Calculated properties

- BaTiO2S (space group Pm), -2.4% uniaxial strain along [010], other dimensions held: GW (G₀W₀@PBEsol) calculated smallest valence-to-conduction band gap at the same k-point 3.452 eV
- LaOI (space group P4/nmm): vdW-DF2 calculated smallest valence-to-conduction band gap at the same k-point 3.107 eV [lab value: optical gap = 4.82 eV (powder, diffuse reflectance edge)]
- fluorite CdF2 (space group Fm-3m), at 4.5 GPa: HSE06@PBE calculated smallest valence-to-conduction band gap at the same k-point 5.701 eV [lab value: CdF2 (Fm-3m) at ambient pressure: smallest direct gap = 8.4 eV]
- ZnSiN2 (space group R3m): mBJ calculated smallest valence-to-conduction band gap at the same k-point 1.144 eV
- LaLuSc2O6 (space group P-3m1): AM05 calculated smallest valence-to-conduction band gap at the same k-point 3.126 eV
- rhombohedral LaGaO3 (space group R-3c): HSE06 calculated smallest valence-to-conduction band gap at the same k-point 5.191 eV [lab value: LaGaO3 (orthorhombic perovskite, Pnma): band gap = 4.4 eV]
- elpasolite Cs2LiLaCl6 (space group Fm-3m), +0.75% shear strain between [001] and [110]: HSE06 calculated smallest valence-to-conduction band gap at the same k-point 6.338 eV
- lonsdaleite (C) (space group P6_3/mmc), -2% biaxial strain in the (0001) plane: PBEsol calculated smallest valence-to-conduction band gap at the same k-point 4.831 eV [lab value: unstrained C (diamond, Fd-3m): smallest direct gap = 7.3 eV (298 K)]
- LaYAl2O6 (space group I-42m): revPBE calculated smallest valence-to-conduction band gap at the same k-point 3.782 eV
- SnSiO4 (space group Cmmm), +0.5% uniaxial strain along [001]: HSE06@PBE calculated smallest valence-to-conduction band gap at the same k-point 3.638 eV
- CaAgPO4 (space group Cmcm): LAK calculated smallest valence-to-conduction band gap at the same k-point 3.636 eV
- LaYO3 (space group P3m1), +1.2% biaxial strain in the (0001) plane: HSE06@PBE calculated smallest valence-to-conduction band gap at the same k-point 6.160 eV
- InGaScAlO6 (space group Cm), +1.2% biaxial strain in the (001) plane: r2SCAN calculated smallest valence-to-conduction band gap at the same k-point 3.457 eV
- CsLiZnF4 (space group P4/mmm), at 2 GPa: PBE calculated smallest valence-to-conduction band gap at the same k-point 5.136 eV
- Na2Si2Se5 (space group Cmcm), -2.25% biaxial strain in the (100) plane, other dimensions held: HSE06@PBE calculated smallest valence-to-conduction band gap at the same k-point 3.451 eV
- HfGeO4 (space group I41/a), +1.5% uniaxial strain along [110]: HSE06@PBE calculated smallest valence-to-conduction band gap at the same k-point 5.840 eV